DFT results

compound	symmetry	method	remark	result	measured
InN	-	PBE	-	elastic constant C44 45.91 GPa; Poisson's ratio (Hill average) 0.311; Vickers hardness (empirical estimate) 7.855 GPa; longitudinal speed of sound in a polycrystal 5.377 km/s; transverse speed of sound in a polycrystal 2.817 km/s; elastic Debye temperature 369.8 K	nanoindentation hardness = 8.8 GPa (295 K, nanoindentation on the basal faces), Debye temperature = 660 K (298 K); InN (P63mc): C44 = 55 GPa (film, grazing-incidence inelastic x-ray scattering)
ordered Ga₀.₅Al₀.₅As₀.₅Sb₀.₅	#156	SevenNet-l3i5 (machine-learned potential)	-	elastic constant C44 21.29 GPa	-
alpha-Si₃N₄	#159	PET-OMAD-S (machine-learned potential)	-	elastic constant C44 113.5 GPa	-
MgSiAs2	R-3m	PET-MAD-S 1.6 (machine-learned potential)	-	elastic constant C44 49.22 GPa; Poisson's ratio (Hill average) 0.245; longitudinal speed of sound in a polycrystal 5.583 km/s; transverse speed of sound in a polycrystal 3.244 km/s; elastic Debye temperature 402.9 K	-
Ba3SnTa2O9	P-3m1	MACE-MPA-0 (machine-learned potential)	-	elastic constant C44 35.04 GPa	-
ordered In₀.₇₅Ga₀.₂₅Se	#156	PET-OMAD-S+D3(BJ) (machine-learned potential)	-	elastic constant C44 9.65 GPa; Poisson's ratio (Hill average) 0.304	-
ordered Ba₀.₅Sr₀.₅GeO₃	#123	PBE	-	elastic constant C44 136.3 GPa	-
Mg6SSe4Te	P3m1	MACE-MPA-0 (machine-learned potential)	-	elastic constant C44 15.45 GPa; Poisson's ratio (Hill average) 0.340; longitudinal speed of sound in a polycrystal 4.654 km/s; transverse speed of sound in a polycrystal 2.290 km/s; elastic Debye temperature 253.3 K	-
ScBiFe₂O₆	#146	MACE-MPA-0 (machine-learned potential)	-	elastic constant C44 51.08 GPa	-
Mn₅Fe₃	#139	MEAM (force field)	-	elastic constant C44 67.70 GPa; Poisson's ratio (Hill average) 0.363; longitudinal speed of sound in a polycrystal 5.283 km/s; transverse speed of sound in a polycrystal 2.451 km/s; elastic Debye temperature 357.1 K	-
Mg₆SSe₅	#146	SevenNet-l3i5 (machine-learned potential)	-	elastic constant C44 16.15 GPa; Poisson's ratio (Hill average) 0.331; longitudinal speed of sound in a polycrystal 4.816 km/s; transverse speed of sound in a polycrystal 2.422 km/s; elastic Debye temperature 271.9 K	-
wurtzite InP	P63mc	PET-MAD-S 1.6+D3(BJ) (machine-learned potential)	-	elastic constant C44 24.13 GPa; Poisson's ratio (Hill average) 0.308; Vickers hardness (empirical estimate) 4.462 GPa; longitudinal speed of sound in a polycrystal 4.725 km/s; transverse speed of sound in a polycrystal 2.488 km/s; elastic Debye temperature 281.9 K	InP (F-43m): Vickers hardness = 4.2 GPa, longitudinal speed of sound = 5.13 km/s; InP (zincblende, F-43m): Poisson's ratio = 0.369 (single crystal, 300 K, stress and transverse strain within {111} plane, from measured elastic constants, ultrasonic wave velocities), transverse speed of sound = 3.1 km/s (300 K), Debye temperature = 321 K (0 K)
ordered Hg₀.₅Zn₀.₅Se₀.₅Te₀.₅	#160	LDA	doubtful	elastic constant C44 17.23 GPa; Poisson's ratio (Hill average) 0.344; longitudinal speed of sound in a polycrystal 3.409 km/s; transverse speed of sound in a polycrystal 1.664 km/s; elastic Debye temperature 184.1 K	-
HfNbAl₃C₄	#187	PET-OMat-S (machine-learned potential)	-	elastic constant C44 156.9 GPa	-
FeCoPt2	I-4m2	EAM (force field)	-	elastic constant C44 91.99 GPa; Poisson's ratio (Hill average) 0.384; longitudinal speed of sound in a polycrystal 4.338 km/s; transverse speed of sound in a polycrystal 1.883 km/s; elastic Debye temperature 270.6 K	-
AlBNAs	#187	MACE-MPA-0+D3(BJ) (machine-learned potential)	doubtful: it relaxed to a cell whose proportions differ from the given one's by over 8%	elastic constant C44 13.99 GPa	-